Simulation summary

At the PET-MAD-S 1.6 (machine-learned potential) level, copper magnesium chloride (Cu<sub>2</sub>MgCl<sub>4</sub>) (Aem2) (under 2 GPa pressure) shows a cell volume per atom of 20.7 A^3/atom. According to DFT (r2SCAN), Ti<sub>4</sub>CN<sub>3</sub> (Cmmm) has a cell volume per atom of 9.7 A^3/atom. According to DFT (r2SCAN), intermetallic W<sub>6</sub>CoPtNi<sub>4</sub> (Amm2) has a cell volume per atom of 13.4 A^3/atom. According to HSE06+D3(BJ), VMo3S7Se (Cm) (-3% uniaxial strain along [001]) has a cell volume per atom of 16.3 A^3/atom. At the DFT (r2SCAN) level, MgAl<sub>2</sub>SiO<sub>6</sub> (R3) shows a cell volume per atom of 8.6 A^3/atom. At the MS2 level, β-HgS (F-43m) shows a cell volume per atom of 26.3 A^3/atom. Experiment gives HgS (F-43m) a volume of 25.05 Å³/atom (diffraction). At the DFT (r2SCAN) level, niobium nitride (Nb<sub>4</sub>N<sub>3</sub>) (Cmmm) shows a cell volume per atom of 11.9 A^3/atom. At the PET-OMat-S (machine-learned potential) level, In<sub>4</sub>SbAs<sub>3</sub>Si<sub>4</sub>S<sub>4</sub> (R3m) shows a cell volume per atom of 25.8 A^3/atom. According to DFT (r2SCAN), intermetallic CrAu<sub>3</sub> (Pm-3m) has a cell volume per atom of 17.1 A^3/atom. At the DFT (PBEsol) level, cobalt nickel aluminum silicide (CoNiAlSi<sub>2</sub>) (Cm) shows a cell volume per atom of 12.3 A^3/atom. According to hybrid DFT (HSE06), BaMgAg<sub>2</sub>V<sub>2</sub>O<sub>8</sub> (P-3) has a cell volume per atom of 13.7 A^3/atom. At the PET-MAD-S 1.6 (machine-learned potential) level, vanadium nickel arsenide (VNiAs) (Pnma) ([100] axis strained uniaxially by +2%) shows a cell volume per atom of 12.9 A^3/atom. At the hybrid DFT (HSE06) level, zirconium gallium phosphide (Zr<sub>6</sub>GaP<sub>2</sub>) (P-62m) (-1.5% equibiaxial strain in (0001)) shows a cell volume per atom of 18.9 A^3/atom. According to DFT (PBEsol), B<sub>4</sub>P<sub>2</sub>NSb (P3m1) has a cell volume per atom of 11.7 A^3/atom. At the DFT (PBEsol) level, intermetallic Cr<sub>2</sub>NiPt<sub>5</sub> (I4/mmm) shows a cell volume per atom of 13.9 A^3/atom. According to hybrid DFT (HSE06), scheelite-type barium tungstate (I4<sub>1</sub>/a) has a cell volume per atom of 17.0 A^3/atom.